{"compound": "PdNi3Co4", "space_group": "P-6m2, no. 187", "method": "MACE-MPA-0 (machine-learned potential)", "formation energy [eV per atom]": 0.0}
{"compound": "Cu3Pb", "space_group": "R-3m", "method": "r2SCAN", "volume [Å³ per atom]": 15}
{"compound": "ordered Sr0.5Ca1.5Si0.5Ge0.5", "space_group": "Cm, no. 8", "method": "PBEsol", "volume [Å³ per atom]": 28}
{"compound": "CuBa2P2", "space_group": "Cmc21, no. 36", "system": "shear strain of +3% between the [100] and [001] directions", "method": "HSE06", "remark": "doubtful: the run may have ended in a false, metastable or unconverged electronic or spin state", "density of states within about 0.2 eV of the Fermi level [states/eV per atom]": 0.372}
{"compound": "CoPt2PdSi4", "space_group": "Pm", "method": "PBEsol", "formation energy [eV per atom]": -0.7}
{"compound": "WNb3Ta4", "space_group": "P4/mmm, no. 123", "method": "PET-MAD-S 1.6 (machine-learned potential)", "remark": "without LO-TO splitting", "highest zone-center phonon frequency [cm⁻¹]": 175}
{"compound": "α-tantalum hemicarbide", "space_group": "P-3m1, no. 164", "system": "biaxially strained by +1.5% in the (11-20) plane", "method": "PBEsol", "volume [Å³ per atom]": 14, "lab value": "unstrained Ta2C (P-3m1): volume 13.77 Å³/atom (293 K, diffraction)"}
{"compound": "Sn2TiNbSe8", "space_group": "C2/m, no. 12", "method": "PET-OMat-S (machine-learned potential)", "formation energy [eV per atom]": -0.6}
{"compound": "ZnHgBeS3", "space_group": "Imm2, no. 44", "method": "PBEsol", "calculated smallest direct gap [eV]": 1.293}
{"compound": "Hg2Mg2Sr", "space_group": "I4/mmm, no. 139", "system": "biaxially strained by +0.8% in the (100) plane", "method": "HSE06", "remark": "doubtful: the k-mesh, or the interpolation on it, may be too coarse", "energy relative to the unstrained cell [meV/atom]": 0.790, "mean in-plane stress, positive in tension [GPa]": 0.594}
{"compound": "gold monoselenide", "space_group": "C2/c, no. 15", "method": "TM", "density of states within about 0.4 eV of the Fermi level [states/eV per atom]": 0.272}
{"compound": "CdSnO3", "space_group": "R-3c", "system": "+2% biaxial strain in the (0001) plane", "method": "PBEsol", "onset of strong absorption (10 per μm) [eV]": 2.588, "reflectance at 589 nm [%]": 18.14, "refractive index at 589 nm": 2.430, "extinction coefficient at 589 nm": 0.331, "refractive index at 193 nm": 2.027, "extinction coefficient at 193 nm": 0.897}